Calculated properties

formula; symmetry; case; expt.; functional; remark; result
lanthanum tungsten nitride; P2₁/m; -; -; r2SCAN; -; Debye temperature (elastic) 325.2 K
Ti3Cu4; I4/mmm; +1% biaxial strain in the (001) plane; -; r2SCAN; -; computed VBM–CBM gap 0.0 eV
wolframite-type MgWO4; P2/c; -1% biaxial strain in the (001) plane; -; r2SCAN; -; min. optical phonon freq. at Γ (imag. as negative) 99.57 cm-1
Pb₂SeTe; Pmmn; -; -; HSE06; -; volume per atom 32 Å³/atom
GeI2; P3m1; -; GeI2 (P-3m1): band gap = 2.59 eV (optical measurement); DD-r²SCANH; -; computed VBM–CBM gap 2.9 eV
TiScP₂; R3̄m; external pressure of 15 GPa; -; PBEsol; without LO-TO splitting; highest Γ-point phonon frequency 445 cm-1
Rb4KAgTe2H2; I4/mmm; -; -; PBEsol; doubtful: the cell and its end members may not have kept one structure; ΔH_mix relative to Rb₂KTeH (P4/mmm) and Rb₂AgTeH (P4/mmm) -34.02 meV atom⁻¹
Ga₃InP₃As; R3m; -1% biaxial strain parallel to (0001); -; evGW@r²SCAN; -; computed direct band gap 1.418 eV
cuprous chromite; Cmcm; external pressure of 3 GPa; -; PBEsol; -; net spin moment 0.0 μB/atom
ZnSr₂Ba; P4mm; -; -; MS2; -; D(E) averaged from about 0.2 eV below to about 0.2 eV above EF 1.068 states/eV per atom
rock-salt BaS; Fm-3m; -; a = 6.39 Å (rock salt), density = 4.25 g/cm³ (given as specific gravity); r2SCAN; -; "unit cell dimension a 6.422 Å; crystallographic density Dx 4.247 g/cm³; avg. NN distance rNN 3.211 Å; mean bond length at the S site for 6-fold coordination 3.211 Å"
GaYO₂S; P4mm; -; -; PBEsol; -; volume per atom 15 Å³/atom
CuCaSr₂; P4mm; constrained to the Sr₂CaAu lattice; -; HISS; doubtful; "D(E) averaged from about 0.2 eV below to about 0.2 eV above EF 0.865 states/eV per atom; mean carrier speed at the Fermi energy 3.039 10⁵ m/s"
Sn₃CuBa; I4mm; -0.5% biaxial strain parallel to (100); -; MACE-MPA-0 (machine-learned potential); -; "energy difference ΔE with respect to the unstrained lattice 0.215 meV atom⁻¹; average of the two in-plane principal stresses (tension taken as positive) -0.254 GPa"
Zr5Mo; C2/m; -; -; PET-OMat-S (machine-learned potential); -; volume per atom 22 Å³/atom
TlLi₂Cl₃; Immm; -; -; PBEsol; -; me* 0.55 m₀
InCdLiSe₃; Cm; +1.2% biaxial strain parallel to (001); -; LDA; -; "energy difference ΔE with respect to the unstrained lattice 1.172 meV atom⁻¹; average of the two in-plane principal stresses (tension taken as positive) 0.636 GPa"
InAlP2; P3m1; -; -; PET-MAD-S 1.6+D3(BJ) (machine-learned potential); -; volume per atom 23 Å³/atom
Zn₂CuRu; P4/mmm; -; -; r2SCAN; -; volume per atom 13 Å³/atom
IrTiSc; P6̄2m; -; -; HSE06; -; D(E) averaged from about 0.2 eV below to about 0.2 eV above EF 0.820 states/eV per atom
Cu₂Ba; P6/mmm; -; -; r²SCAN+SOC; -; volume per atom 25 Å³/atom
TiWSi₃C₅; P3m1; under uniaxial strain of -2.4% in the [112̄0] direction, other dimensions fixed; -; HISS; -; computed VBM–CBM gap 0.0 eV
Ta6NiPt3; Amm2; +1.5% biaxial strain in the (100) plane; -; optB86b-vdW; -; computed VBM–CBM gap 0.0 eV
Cu₂ZnSiS₄; Pmn2₁; -; volume = 18.26 Å³/atom (296 K, diffraction); r2SCAN; -; volume per atom 18 Å³/atom